Simulation summary

- Ga4AlAs5 [Imm2, #44], +2.25% uniaxial strain along [010]: PBE0@PBE calculated smallest direct gap 1.893 eV; vs measured: Al0.2Ga0.8As (alloy, F-43m): band gap = 1.7 eV (film, host layers of quantum well solar cell)
- matlockite-type SrFCl, +2.4% biaxial strain in the (001) plane, other dimensions held: r²SCAN calculated smallest direct gap 6.641 eV
- HfTiO4 [P21/m], -2.4% biaxial strain in the (010) plane: SCAN calculated smallest direct gap 3.883 eV
- MgBe2P2 [P-3m1], -2.4% uniaxial strain along [11-20]: LDA calculated smallest direct gap 2.384 eV
- Si3CO8 [C2, #5]: HSE06 calculated smallest direct gap 7.700 eV
- CsNaI2 [P-3m1, #164], on the lattice of CsInI2: HSE06@PBE calculated smallest direct gap 4.260 eV
- MgHfTa2O8 [P2]: HSE06@PBE calculated smallest direct gap 5.779 eV
- elpasolite-type Cs2AgInF6: HSE06@PBE calculated smallest direct gap 4.074 eV
- YScGa2O6 [P21/c, #14], -3% biaxial strain in the (001) plane: HSE06 calculated smallest direct gap 4.214 eV
- Pb2HfTiO6 [P4mm, #99], +1.5% biaxial strain in the (100) plane: PBEsol+U calculated smallest direct gap 2.784 eV
- SnSiO4 [P21/c, #14], +2% uniaxial strain along [100], other dimensions held: TPSS calculated smallest direct gap 1.913 eV
- copper diphosphide [P21/c, #14], -0.5% biaxial strain in the (010) plane: GLLB-SC calculated smallest direct gap 1.514 eV
- SrCd3F8 [Pm-3m, #221], at 8 GPa: GW (G0W0@PBE) calculated smallest direct gap 6.543 eV
- GeO2 [I41/amd]: PBEsol calculated smallest direct gap 2.905 eV; vs measured: GeO2 (rutile, P42/mnm): band gap = 4.68 eV (10 K, optical absorption)
- beta-germanium nitride [P63/m, #176], +1.6% uniaxial strain along [0001]: LDA calculated smallest direct gap 1.777 eV
- WS2 [P63/mmc], +4.5% uniaxial strain along [1-100]: HSE06 calculated smallest direct gap 2.031 eV; vs measured: WS2 (P63/mmc): smallest direct gap = 1.97 eV (roughly, as the A exciton's energy, at an unstated temperature, by spectroscopic ellipsometry, on exfoliated multilayer flakes)
- Ge3STe2 [P-3m1]: HSE06@PBE calculated smallest direct gap 0.618 eV
- W3MoS6Se2 [Imm2, #44]: LDA calculated smallest direct gap 1.171 eV
- InAl2Sb3 [P3m1, #156], at 1.5 GPa: LDA calculated smallest direct gap 0.689 eV
- sinoite (disilicon dinitride oxide), +4.5% shear strain between [001] and [100]: HSE06@PBE calculated smallest direct gap 6.366 eV
- hexagonal diamond (carbon), +1.6% biaxial strain in the (0001) plane: PBE calculated smallest direct gap 4.714 eV; vs measured: unstrained C (diamond, Fd-3m): smallest direct gap = 7.4 eV (300 K)
- BiNbTe5 [Pm, #6]: LDA calculated smallest direct gap 0.547 eV
- Mo2S2SeTe [P3m1, #156]: rev-vdW-DF2 calculated smallest direct gap 1.282 eV
- Al3As2Sb [P3m1, #156], +1.5% biaxial strain in the (10-10) plane, other dimensions held: PBEsol+D3(BJ) calculated smallest direct gap 0.433 eV
- Li3SrInTe4 [P-43m, #215]: PBE calculated smallest direct gap 0.957 eV
- LaSO [Cmce], -0.75% uniaxial strain along [100]: r2SCAN0 calculated smallest direct gap 4.127 eV
- silica [P6222, #180]: HSE06@PBE calculated smallest direct gap 7.655 eV; vs measured: SiO2 (P42/mnm): optical gap = 8.75 eV (single crystal, 290 K, optical absorption threshold)
- Ca3BAsO3 [P63/mmc]: HSE06@PBE calculated smallest direct gap 2.923 eV
- Ga3AlO6 [R3, #146], +2% biaxial strain in the (0001) plane, other dimensions held: AM05 calculated smallest direct gap 2.754 eV; vs measured: Al0.5Ga1.5O3 (alloy, monoclinic beta, C2/m): band gap = 5.15 eV (film, XPS energy loss onset)
- AuTeI [P21/c, #14], +1.5% biaxial strain in the (010) plane: LDA calculated smallest direct gap 0.932 eV; vs measured: unstrained AuTeI (P21/c): optical gap = 0.9 eV (approximate value, spectral reflectance)
- hexagonal zinc telluride [P63mc, #186]: PBE calculated smallest direct gap 1.126 eV; vs measured: ZnTe (P63mc): band gap = 2.3 eV (nanostructure, micro-photoluminescence of single nanowires at room temperature)
- SrPbZr2O6 [I-42m, #121]: revTPSS calculated smallest direct gap 3.434 eV